DFT results

| Formula | Symmetry | System | Method | Remark | Result | observed |
|---|---|---|---|---|---|---|
| AgBiP2Se6 | R-3 | - | DFT (r2SCAN) | - | ΔH_f -0.24 eV/atom | - |
| orthorhombic Cs2AgF4 | No. 64 | - | r2SCAN-L | - | length of lattice vector a 14.328 Å; lattice constant b 6.462 Å; lattice parameter c 6.461 Å | - |
| orthorhombic BaZnF4 | No. 36 | - | DFT (r2SCAN) | of the electrons alone, at long wavelengths | optical refractive index 1.55; n_max − n_min 0.0314 | refractive index 1.49 (at 1060 nm, least principal value) |
| tetragonal WSi2 | - | - | r2SCAN+rVV10 | - | K_0 238 GPa | bulk modulus 222 GPa |
| α-Li2IrO3 | C2/m | - | r2SCAN0 | - | calculated energy band gap 2.74 eV | band gap 0.34 eV (optical conductivity onset) |
| Ca12Al14O33 | I-4 | - | hybrid DFT (HSE06) | - | ΔH_f -3.14 eV/atom | Ca12Al14O33 (I-43d): formation enthalpy -19414 kJ/mol, or -3.4104 eV/atom (298 K) |
| monoclinic Na7Co2O6 | No. 15 | - | r2SCAN0 | - | mean atomic volume 13.9 Å³ per atom | volume 14.47 Å³/atom (diffraction) |
| rutile-type ZnF2 | - | - | PBE+D3 | - | ΔH_f -2.28 eV/atom | formation enthalpy -764.4 kJ/mol, or -2.641 eV/atom (298 K, fluorine bomb calorimetry) |
| 1T-VSe2 | - | - | DFT (r2SCAN) | - | V spin moment 1.25 μB | - |
| Ba2InSbSe5 | Cmc21 | - | r2SCANh | - | calculated energy band gap 1.63 eV | optical gap 1.92 eV (at an unstated temperature) |
| cubic BeTe | No. 216 | on the r2SCAN structure | G0W0 and the Wannier-Mott model, for the lowest exciton, which may be dark or indirect | estimated for the indirect exciton, with the direct one at 5.02 eV, and with the binding by the Wannier–Mott model | calculated opt. band gap 3.21 eV | band gap 2.8 eV |
| tetragonal NaYTe4O10 | No. 133 | on the r2SCAN structure | B3LYP | - | calculated energy band gap 4.92 eV | - |
| Ba6SbB3S12 | P21/c | - | PBE0 | - | calculated energy band gap 4.11 eV | - |
| layered LiCoO2 | R-3m | - | r2SCAN+U | - | K_0 164 GPa | bulk modulus 149 GPa (powder, high-pressure X-ray diffraction) |
| zinc-blende GaAs | - | - | BLYP | - | elastic stiffness constant C33 86.0 GPa; elastic stiffness constant C44 46.4 GPa; elastic stiffness constant C66 46.4 GPa | C44 59.5 GPa (zinc blende, single crystal, 300 K) |
| tetragonal KN3 | No. 140 | - | B3LYP | - | ΔH_f -0.04 eV/atom | formation enthalpy 1.381 kJ/mol (thermochemical measurement) |